DFT results

According to vdW-DF-cx, L11 PtCu [R-3m] has a V/N of 13.5 Å3/atom.
According to WC, Au2O in the cuprite structure has a Voigt–Reuss–Hill shear modulus of 2.33 GPa, an E_VRH of 6.95 GPa, a C11 of 122.7 GPa, a C12 of 117.7 GPa, a C44 of 2.22 GPa and a ν (Hill average) of 0.490.
At the RPBE level, HfGeO4 [P-4m2] (remark: doubtful) shows a hole effective mass (harmonic mean over directions) of 1.679 m0.
At the LDA level, InGaN2 [P3m1] shows a calculated Eg (direct) of 0.282 eV. Experimentally, In0.5Ga0.5N (alloy, wurtzite, P63mc) has a band gap of 1.75 eV (film, 295 K, optical absorption).